Computed values

Crystal & Symmetry & Case & Theory & Remark & Result & experiment \\
\hline
Cs2U2O7 & C2/m & gap: HSE06, wavelength: 589, thickness: 500 & DFT (PBEsol) & - & calculated Kane energy of the transition across the least direct gap 0.00 eV & - \\
Ag2TeS3 & Cc & - & r2SCAN+rVV10 & - & calculated least direct gap 1.29 eV & - \\
NbCuOCl$_4$ & C2 & - & r2SCAN+D4 & - & formation energy -1.56 eV per atom & - \\
pyrite-type RhSe$_2$ & - & - & isotropic Eliashberg theory in PBEsol & - & superconducting temperature by isotropic Eliashberg theory 9.6 K & superconducting temperature 6 K (C2) \\
B2 CaCd & Pm-3m & pH: 7 & a Pourbaix diagram (r2SCAN, with tabulated energies of ions and oxides) & - & driving force to decompose in water at pH 7 and 0 V 2.42 eV per atom; share of its atoms other than O and H that dissolve or leave as gas at pH 7 and 0 V 100 %; volume of the solids with oxygen that it turns into at pH 7 and 0 V, over its own 0.0 & - \\
GeCl$_3$ & R$\bar{3}$ & - & r2SCAN+D4 & - & volume 30.5 Å³ per atom & - \\
Os$_4$NdB$_4$ & P4$_2$/n & - & r2SCAN+rVV10 & - & spin polarisation of the current, negative for the minority spin 0.0 %; root-mean-square Fermi velocity 1.65 10⁵ m/s; lowest plasma frequency of any direction 2.02 eV; resistivity times mean free path 21.0 10⁻¹⁶ Ω m²; resistivity times mean free path, along the best axis 19.2 10⁻¹⁶ Ω m²; resistivity times mean free path, along the worst axis 22.0 10⁻¹⁶ Ω m² & - \\
KAlSi2O6 & C2 & - & DFT (r2SCAN) & without LO-TO splitting & highest zone-center phonon 1165 cm⁻¹ & - \\